Simulation summary

PBE predicts that rocksalt ScSe (+1.6% [111] uniaxial strain) has a near-Fermi-level density of states (DOS, window half-width ≈ 0.2 eV) of 0.644 states/eV per atom, a ⟨vF⟩ of 6.181 10⁵ m/s, an E_strain of 1.016 meV atom⁻¹ and a uniaxial stress σ (positive in tension) of 0.990 GPa.

LDA gives ordered NaLiS0.5Se0.5 (R3m) a formation energy from the elements of -1.3 eV per atom.

GFN1-xTB (tight binding) predicts that ZrSi4C5 (P3m1) has an orientationally averaged effective hole mass (harmonic average) of 1.315 m_0, an elastic stiffness c11 of 335.5 GPa, an elastic stiffness c12 of 110.9 GPa, an elastic stiffness c13 of 80.27 GPa and an elastic stiffness c33 of 335.3 GPa.

PBEsol predicts that YAlN2 (R-3m) has an atomic volume of 11 Å^3/atom.

PBEsol predicts that ordered PbSnS1.2Te0.8 (Cm) has a unit cell dimension a of 30.55 Å, a b-axis lattice constant of 4.273 Å, a c of 8.635 Å, a density ρ of 6.929 g/cm³, a nearest-neighbor distance averaged over all atoms of 2.882 Å and an interaxial angle β in the conventional cell of 97.32 °.

SCC-DFTB (tight binding) gives Si (Ia-3) (+1.5% biaxial strain in the (001) plane) (remark: without LO-TO splitting) an ω_max(Γ) of 460 cm⁻¹. When unstrained Si (diamond cubic, Fd-3m) is measured, the highest zone-centre phonon is 520 cm⁻¹ (single crystal, micro-Raman).

PBEsol predicts that Li4CuAsF3 (P6/mmm) (under 1.5 GPa) has an atomic volume of 12 Å^3/atom.

PBEsol gives IrPtAl2 (P4/mmm) (+3% (001) biaxial strain, out-of-plane dimension fixed) a near-Fermi-level density of states (DOS, window half-width ≈ 0.2 eV) of 0.277 states/eV per atom and a ⟨vF⟩ of 7.523 10⁵ m/s.

PBEsol predicts that a two-dimensional (2D) nanosheet of Hf3S2Se2Te2 (both in-plane lattice constants changed by -1%) has an E_strain of 2.058 meV atom⁻¹ and a mean normal membrane stress (tension positive) of -0.755 N/m.

r2SCAN gives ordered Co2Hf0.5Zr0.5Si2 (C2/m) ((010) biaxial strain, ε = +1%) an atomic volume of 13 Å^3/atom.

PBE gives RuNiAl2 (P4/mmm) ((001) biaxial strain, ε = +3%) a unit cell dimension a of 3.092 Å, a c of 5.615 Å, a density ρ of 6.611 g/cm³, a nearest-neighbor distance averaged over all atoms of 2.595 Å, a min. Al–1NN distance of 2.592 Å and a distance from Al to its farthest first-shell neighbor of 3.092 Å.

PBEsol gives Zn4ZrP2As2 (P4/mmm) (+1% biaxial strain in the (001) plane) a theoretical bandgap energy of 0.0 eV.

LDA gives NbWAl6 (P4/mmm) a formation energy from the elements of -0.3 eV per atom.

PBEsol gives ordered HfGe0.5Si0.5O4 (P-4m2) (remark: doubtful) an orientationally averaged effective hole mass (harmonic average) of 2.507 m_0.

PBEsol predicts that Sr2HfSnO6 (P4/m) (+2% biaxial strain in the (001) plane) has a unit cell dimension a of 5.809 Å, a c of 4.095 Å, a density ρ of 6.831 g/cm³, a nearest-neighbor distance averaged over all atoms of 2.182 Å, a min. Sr–1NN distance of 2.654 Å and a distance from Sr to its farthest first-shell neighbor of 2.904 Å.

PBEsol gives W6AlSiC4 (P-6m2) an atomic volume of 12 Å^3/atom.

PBE predicts that Nb2CN (R-3m) (+1.6% uniaxial strain along [0001], other dimensions held) has a theoretical bandgap energy of 0.0 eV.

LDA predicts that ordered Sn0.5Ge0.25Si0.25 (P3m1) ((0001) biaxial strain, ε = -0.75%) (remark: without LO-TO splitting) has an ω_max(Γ) of 351 cm⁻¹.

r2SCAN gives InAl2P3 (P3m1) ((0001) biaxial strain, ε = -3.6%) an atomic volume of 21 Å^3/atom.

PBEsol gives MoSiC2 (P3m1) an elastic stiffness c33 of 461.0 GPa, an elastic stiffness c44 of 74.06 GPa, a Hill-averaged Poisson ratio of 0.304, a polycrystalline longitudinal sound velocity of 8.194 km/s, a polycrystalline transverse sound velocity of 4.350 km/s and a Debye temperature ΘD from the average sound velocity of 641.6 K.

PBE gives Ta3MnAl2B (Fd-3m) a unit cell dimension a of 11.76 Å.

r2SCAN gives a two-dimensional (2D) nanosheet of MnPS3 (remark: not the ground state) a largest atomic spin magnetic moment of 4.330 μB.

SevenNet-l3i5+D3(BJ) (machine-learned potential) predicts that ordered InTe0.25Se0.5S0.25 (P3m1) has an atomic volume of 30 Å^3/atom.

PBEsol predicts that a sheet of SnSiO3 has a nearest-neighbor distance averaged over all atoms of 1.854 Å, a thickness t measured between outermost atomic centres of 4.380 Å, a unit cell dimension a of 4.720 Å and a ⟨dNN⟩ (Si site, 6-fold coordination) of 1.785 Å.

PET-MAD-S 1.6 (machine-learned potential) predicts that a sheet of SnS2 (+3% biaxial strain in its plane) has an E_strain of 20.54 meV atom⁻¹ and a mean normal membrane stress (tension positive) of 2.655 N/m.

Stillinger-Weber (force field) predicts that ordered Hg0.5Zn0.5S0.5Te0.5 (R3m) has a lowest zone-center optical phonon frequency (negative if imaginary) of 60.01 cm⁻¹.

r2SCAN predicts that TiWN2 (P-6m2) ((0001) biaxial strain, ε = +2%) has a theoretical bandgap energy of 0.0 eV.

PBE+D3(BJ) gives ordered Hf0.2Ti0.8Se2 (P-3m1) ((0001) biaxial strain, ε = -1.6%) an E_strain of 5.328 meV atom⁻¹ and a mean biaxial stress (tension positive) of -2.211 GPa.

MS2 predicts that ordered Sr0.5Ca0.5TiO3 (I-42m) (remark: doubtful) has an orientationally averaged effective hole mass (harmonic average) of 1.914 m_0.

PBEsol gives zinc-blende SiGe (F-43m) (+2.4% biaxial strain in the (110) plane) a theoretical minimum direct band gap of 0.988 eV.

r2SCAN gives 4H-Ag (P63/mmc) a near-Fermi-level density of states (DOS, window half-width ≈ 0.2 eV) of 0.267 states/eV per atom, a ⟨vF⟩ of 14.28 10⁵ m/s and a total-energy difference E − E_R-3m of 0.53 meV atom⁻¹.

PBE predicts that a sheet of TaS2 (on the lattice of TaSe2) has a WF of 5.2 eV.